DFT results

| Formula | Space group | Case | Functional | Result | experiment |
|---|---|---|---|---|---|
| Ni2CuSn | Fm-3m | - | r2SCAN meta-GGA | energy of formation -0.10 eV per atom | - |
| cubic RhCd | Pm3̄m, No. 221 | - | r2SCAN meta-GGA | calculated band gap 0.00 eV | - |
| orthorhombic NiTa₂Se₂S₃ | Cmcm, No. 63 | - | r2SCAN+rVV10 | volume 20.7 Å³ per atom | - |
| tetragonal HfNb₃Ge | I4/mmm, No. 139 | - | r2SCAN meta-GGA | volume 18.3 Å³ per atom | - |
| triclinic LiSc₅S₈ | P1̄, No. 2 | - | r2SCAN meta-GGA | net moment 0.00 μB per atom | - |
| LuBiF6 | P-6 | - | HSE06 hybrid DFT | calculated least direct gap 7.21 eV | - |
| zircon-type ScAsO₄ | I4₁/amd, No. 141 | - | HSE06 hybrid DFT | calculated band gap 6.09 eV | - |
| tetragonal CsKTl₂Cl₄ | I4/mmm, No. 139 | - | r2SCAN meta-GGA | energy of formation -1.67 eV per atom | - |
| CdGeO3 | P41 | - | r2SCAN meta-GGA | density 3.98 g/cm³; energy above competing phases 91 meV/atom; cohesive energy 4.25 eV/atom | CdGeO3 (diopside type, C2/c): density 5.7 g/cm³ (direct density measurement) |
| tetragonal Cs₄Br₂ClF | I4/mmm, No. 139 | - | r2SCAN+rVV10 | net moment 0.00 μB per atom | - |
| NaTmO2 | C2/c | - | r2SCAN meta-GGA | density 7.21 g/cm³; energy above competing phases -136 meV/atom | - |
| orthorhombic Fe₇Co₄Si₅ | Amm2, No. 38 | transition: Curie | PBE force theorem, mean field | mean-field Curie temperature by the force theorem 1152 K | - |
| hexagonal Ba₂NiGe₃ | P6/mmm, No. 191 | - | r2SCAN meta-GGA | volume 26.2 Å³ per atom | - |
| tetragonal MnPa₂O₆ | I4/mmm, No. 139 | - | r2SCAN+U | density 9.00 g/cm³; energy above competing phases -64 meV/atom | - |
| trigonal MnTe | P3̄m1, No. 164 | - | r2SCAN+rVV10 | largest atomic moment 4.26 μB; magnetisation 0.00 T; lead of parallel spins over the best other order -243.7 meV per magnetic atom | MnTe (P63/mmc): ordered moment 4.62 μB (for Mn, at 2 K, by neutron diffraction, on a single crystal) |
| Be3SiO5 | Cmc21 | - | r2SCAN meta-GGA | volume 9.0 Å³ per atom | - |